Calculated properties

| Compound | Space group | System | Functional | Remark | Result | measured |
|---|---|---|---|---|---|---|
| Ni2Co3RuSi4 | C2/m, No. 12 | - | r²SCAN | - | electronic DOS in a window of about ±0.4 eV centered on the Fermi energy 0.535 states/eV per atom; energy difference ΔE with respect to the P2/m ordered configuration -16.63 meV atom⁻¹ | - |
| Na3NbO8 | I-42m, No. 121 | - | GGA-PBEsol | - | CBM effective mass 2.21 m₀ | - |
| LiMnSbO | Pmma, No. 51 | - | BEEF-vdW | - | ΔHf -1.08 eV atom⁻¹ | - |
| Co6GaAl5 | Cmmm, No. 65 | - | GGA-PBEsol | - | lowest ω_opt(Γ) (< 0 if imaginary) 148.2 cm-1 | - |
| Cd3Zn2Te4Se | Cm, No. 8 | at 6 GPa | r²SCAN | - | hole effective mass (harmonic mean over directions) 0.244 m₀ | - |
| MnSiN2 | P63/mmc, No. 194 | keeping the MnCN2 lattice | rMS-RPBEl | - | calculated band gap 0.00 eV | unstrained MnSiN2 (Pna21): band gap 3.5 eV (powder, diffuse reflectance) |
| Ti3MoN4 | R-3m, No. 166 | - | r²SCAN | - | average volume per atom 9.7 Å³ per atom | - |
| Ag2LiSbS4 | I-42m, No. 121 | - | PET-OMAD-S+D3(BJ) (machine-learned potential) | without LO-TO splitting | ω_max(Γ) 389 cm-1 | - |
| Ni9SbSn2 | P4/mmm, No. 123 | - | PBEsol+DMFT | - | maximum dynamically screened moment of a d shell in the paramagnetic state 0.068 μB; largest equal-time local magnetic moment of any d shell 0.985 μB; quasiparticle mass renormalization 1.449 | - |
| In4SnSb2Se | I-42m, No. 121 | - | HSE12s | - | calculated band gap 0.16 eV | - |
| Hf2Nb3RuN6 | Amm2, No. 38 | - | SevenNet-0 (machine-learned potential) | - | ΔHf -1.01 eV atom⁻¹ | - |
| C6H6INO | P21, No. 4 | at 1.5 GPa | HSE06+D3 | doubtful: the cell may not be fully relaxed | lattice parameter a 3.950 angstrom; length of lattice vector b 8.858 angstrom; lattice parameter c 9.059 angstrom | - |
| ZrTa2VS8 | P2/m, No. 10 | - | DFT-LDA | - | total magnetic moment per atom 0.13 Bohr magnetons per atom | - |
| Sr3As2 | R-3c | - | PET-OMat-S (machine-learned potential) | - | K0 30 GPa | - |
| AsOF | P21, No. 4 | -0.5% biaxial strain parallel to (010) | HSE06+D3(BJ) | - | calculated band gap 5.01 eV | - |
| fluorite-type NpH2 | - | +0.8% biaxial strain parallel to (001) | TASK | not the ground state | electronic DOS in a window of about ±0.2 eV centered on the Fermi energy 1.167 states/eV per atom; average band velocity magnitude at EF 1.695 10⁵ m/s; spin polarisation of the electronic states near the Fermi level 79.45 %; highest spin moment of any atom 4.055 μB | - |
| Heusler FeCo2Ga | - | at 6 GPa | PBEsol+DMFT | - | maximum dynamically screened moment of a d shell in the paramagnetic state 2.568 μB; largest equal-time local magnetic moment of any d shell 2.776 μB | - |
| MgZnO2 | C2/m, No. 12 | +3% equibiaxial strain in (001), other strain components zero | r²SCAN | - | hole effective mass (harmonic mean over directions) 1.074 m₀; E_strained − E_unstrained 21.28 meV atom⁻¹; average in-plane stress (tensile positive) 11.43 GPa | - |
| UAsTe | P4/nmm, No. 129 | +1.5% biaxial strain parallel to (001) | AM05+SOC | - | total magnetic moment per atom 0.57 Bohr magnetons per atom | unstrained UAsTe (I4/mmm): saturation moment per atom 0.43 μB (magnetization) |
| CuInSn6 | R-3 | -3.6% uniaxial strain along [1-100] | r²SCAN | doubtful | electronic DOS in a window of about ±0.2 eV centered on the Fermi energy 0.374 states/eV per atom; E_strained − E_unstrained -14.00 meV atom⁻¹ | - |
| Ga2AlB2As5 | P1 | Cm order with 42% unlike pairs | MACE-MPA-0 (machine-learned potential) | - | average volume per atom 19.4 Å³ per atom | - |
| CaMgTi4O8 | Amm2, No. 38 | - | r²SCAN+D3(BJ) | - | electronic DOS in a window of about ±0.4 eV centered on the Fermi energy 0.416 states/eV per atom | - |
| C2Cl4N3P | Cmcm, No. 63 | [001] axis strained uniaxially by -1% | r²SCAN+D3(BJ) | - | calculated band gap 3.97 eV | - |
| Be4ZnSe5 | I-4m2 | - | mBEEF | - | calculated smallest direct gap 3.327 eV | - |
| SiH4 | I-43m, No. 217 | - | HSE06+D3 | doubtful: two programs disagree under rVV10 | average volume per atom 14.1 Å³ per atom | - |
| Ru2CoAl4 | P4/mmm, No. 123 | - | rev-vdW-DF2 | - | average volume per atom 14.2 Å³ per atom | - |
| Sc7Ni2Te2 | Imm2 | - | HSE | - | calculated band gap 0.00 eV | - |
| CuAg5 | Cmmm, No. 65 | - | EAM (force field) | - | K0 115 GPa | - |
| Ba5Pt2Sn | I4/mcm | - | GGA-PBEsol | - | ΔHf -0.65 eV atom⁻¹ | - |
| NiCu3O6 | Cmmm, No. 65 | - | vdW-DF | - | total magnetic moment per atom 0.22 Bohr magnetons per atom | - |
| MnB | Cmcm, No. 63 | -1.6% biaxial strain parallel to (010) | DFT-LDA | doubtful: the pseudopotential, basis or grid may have caused an error | highest spin moment of any atom 1.806 μB | - |
| Au3Al | Immm, No. 71 | - | r²SCAN+rVV10 | - | reflectivity at 589 nm 66.14 %; refractive index at 589 nm 2.118; imaginary refractive index (589 nm) 3.912; refractive index at 193 nm 1.581; imaginary refractive index (193 nm) 1.580 | - |